Simulation summary

formula & space group & case & experiment & theory & remark & result \\
\hline
CaF2-type Ga$_{2}$Pt & - & ε$_{biax}$ = +1.6% in the (001) plane, all other strains zero & - & LDA & - & density of states within about 0.2 eV of the Fermi level 0.406 states/eV per atom; mean Fermi velocity 10.04 10⁵ m/s; energy relative to the unstrained cell 7.357 meV/atom; mean in-plane stress, positive in tension 4.454 GPa \\
NaTl3 & Pm-3m & - & - & MACE-MPA-0 (machine-learned potential) & - & formation energy -0.08 eV per atom \\
MoW$_{2}$NbS$_{5}$Te$_{3}$ & Pm, No. 6 & (001) in-plane biaxial strain of -2% & - & r²SCAN+D3(BJ) & - & longest distance from Nb to its first shell of neighbours 2.401 Å; strain normal to the (001) plane 1.199 % \\
InGa3Al2N6 & P3m1 & - & - & PBE & - & volume 12.1 Å³ per atom \\
ScIn3Al2N6 & P3m1 & - & - & PBEsol & - & mean electron effective mass 0.17 electron masses \\
Rb3K3Cu2O2 & P-4m2 & - & - & AM05 & - & shear modulus (Hill average) 12.41 GPa; Young's modulus (Hill average) 30.90 GPa; elastic constant C11 42.08 GPa; elastic constant C12 9.98 GPa; elastic constant C13 8.98 GPa \\
GeSi$_{3}$O$_{8}$ & C2/m, No. 12 & 2 GPa & - & rigid-ion Morse (force field) & - & volume 8.6 Å³ per atom \\
AlGaInSb$_{3}$ & P3m1, No. 156 & - & - & PBE & - & volume 32.2 Å³ per atom \\
Ni$_{3}$CoO$_{4}$ & P2/m, No. 10 & uniaxial [100] strain of +1.5% & - & rigid-ion Morse (force field) & - & energy relative to the unstrained cell 1.758 meV/atom; uniaxial stress, positive in tension 4.025 GPa \\
NbSSe & - & 2D sheet, in-plane uniaxial ε = +1.5%, ⊥ shortest lattice translation & - & PBEsol & doubtful & work function 5.70 eV \\
α-AlNaH$_{4}$ & - & (001) in-plane biaxial strain of -3% & - & GW (G0W0@PBE) & - & calculated band gap 6.90 eV \\
Fe$_{2}$LuGeC & Cmcm, No. 63 & - & - & PBE & - & largest spin moment on one atom 0.980 μB \\
MgCd3Zn2O6 & P3m1 & - & - & WC & - & volume 13.8 Å³ per atom \\
Rh2NiCu2Al5 & C2/m & - & - & SevenNet-0 (machine-learned potential) & - & formation energy -0.63 eV per atom \\
orthorhombic OsB2 & Pmmn & at 12 GPa & OsB2 (Pmmn): a = 4.684, b = 2.871, c = 4.075 Å (on the paper's own axes); OsB2 (orthorhombic, Pmmn) at ambient pressure: density = 12.83 g/cm³ (theoretical density) & r²SCAN & - & lattice constant a 2.841 Å; lattice constant b 4.638 Å; lattice constant c 4.044 Å; density 13.20 g/cm³; mean distance to the nearest neighbour 1.917 Å; shortest distance from B to its first shell of neighbours 1.798 Å \\
Pd$_{3}$FeTmC & Pnma, No. 62 & - & - & PBE & - & formation energy -0.15 eV per atom \\